* InGaAlSb3 (space group Imm2, orthorhombic), +1% uniaxial strain along [001]: PBEsol a-axis length 4.420 Å, lattice parameter b 4.427 Å, unit-cell edge length c 18.89 Å, mass per unit volume 5.184 g/cm^3, average nearest-neighbor distance 2.692 Å, smallest first-neighbour distance of gallium 2.666 Å
* MnI2, sheet, on the lattice of CrI2: PBE magnetic moment 1.67 Bohr magnetons per atom
* cubic HfO2 (space group Fm-3m): LDA Poisson's ratio (Hill) 0.308, longitudinal acoustic velocity (polycrystalline average) 6.385 km s⁻¹, transverse acoustic velocity v_T in polycrystalline form 3.362 km s⁻¹, Debye temperature from elastic constants 514.0 K; vs experimental value: HfO2 (P21/c): Debye temperature 484 K (polycrystal, from elastic constants, from sonic-resonance elastic moduli); HfO2 (phase not stated): Poisson's ratio 0.2
* PtSTe (space group F-43m, cubic): PBE mass per unit volume 7.593 g/cm^3, average nearest-neighbor distance 2.513 Å, a-axis length 10.75 Å, mean Pt-site bond distance (CN = 3) 2.426 Å
* Si5C3Ge2 (space group R3m, rhombohedral): GFN1-xTB (tight binding) D(E) averaged from about 0.2 eV below to about 0.2 eV above E_F 0.188 states/eV per atom
* Nb3AlC2 (space group P63/mmc, hexagonal), +1% biaxial strain in the (0001) plane: CHGNet 0.3.0 (machine-learned potential) V/N 13.8 Å^3/atom
* BaCrO3 (space group P-3m1, trigonal): PBE+U magnetic moment 0.20 Bohr magnetons per atom
* Zn2STe (space group R3m), +1.6% biaxial strain in the (0001) plane: GLLB-SC CBM effective mass 0.16 m₀
* ordered AlAs0.5Sb0.5 (space group R3m, rhombohedral), -0.8% biaxial strain in the (0001) plane: HSE06@PBE calculated E_gap 1.01 eV
* BiSb (space group P63/mmc, hexagonal): PET-OMAD-S (machine-learned potential) ΔE_f 0.07 eV per atom
* ordered Cd0.5Hg0.5S (space group P3m1, trigonal): rev-vdW-DF2 (remark: doubtful: the gap is so narrow that the bands may be crossed or inverted) calculated direct gap E_g,dir 0.093 eV
* La3TaO7 (space group Cmmm, orthorhombic), +0.5% biaxial strain in the (001) plane: HSE06@PBE calculated direct gap E_g,dir 5.502 eV; vs experimental value: unstrained La3TaO7 (orthorhombic weberite, Cmcm): band gap 4.6 eV
* CdZn6Se3Te4 (space group R3m, rhombohedral), +2% biaxial strain in the (0001) plane: PET-MAD-S 1.6 (machine-learned potential) V/N 27.6 Å^3/atom
* Zr2TiPtSi4 (space group Pm, monoclinic), +2% biaxial strain in the (100) plane: PBEsol D(E) averaged from about 0.2 eV below to about 0.2 eV above E_F 0.531 states/eV per atom
* 4H-SiC, at 6 GPa: r2SCAN calculated E_gap 2.62 eV; vs experimental value: SiC (4H, P63mc) at ambient pressure: band gap 3.25 eV (indirect)
* MoSe2, nanosheet, +0.5% uniaxial strain along a shortest lattice vector: PBE strain energy E_s 0.200 meV atom⁻¹, 2D uniaxial stress σ (positive in tension) 0.506 N/m
* ZrSnS4 (space group P-4m2), on the lattice of ZrSnSe4: PBEsol average nearest-neighbor distance 2.594 Å, mean S-site bond distance (CN = 2) 2.594 Å
* ScInTe3 (space group P3m1, trigonal): LDA calculated E_gap 0.20 eV
* Sn4S2SeTe (space group Pm, monoclinic), -0.5% biaxial strain in the (001) plane: LDA strain energy E_s 0.355 meV atom⁻¹, average in-plane normal stress (+ tensile, − compressive) -0.448 GPa
* VTa (space group R-3m, rhombohedral): PBEsol ΔE_f 0.35 eV per atom
* BaPbHfZrO6 (space group Pmmm, orthorhombic), -1.5% biaxial strain in the (001) plane: PET-OMat-S (machine-learned potential) V/N 14.5 Å^3/atom
* ordered Mg0.75Cd0.25F2 (space group Pmmm, orthorhombic): SevenNet-l3i5 (machine-learned potential) V/N 12.6 Å^3/atom
* NaCO2 (space group P21/c), +1% uniaxial strain along [010], other dimensions held: PET-OMAD-S (machine-learned potential) strain energy E_s 0.356 meV atom⁻¹, applied uniaxial stress (σ > 0 for tension) 0.962 GPa
* NbSe2, nanosheet, on the lattice of NbS2: PBEsol D(E) averaged from about 0.2 eV below to about 0.2 eV above E_F 0.915 states/eV per atom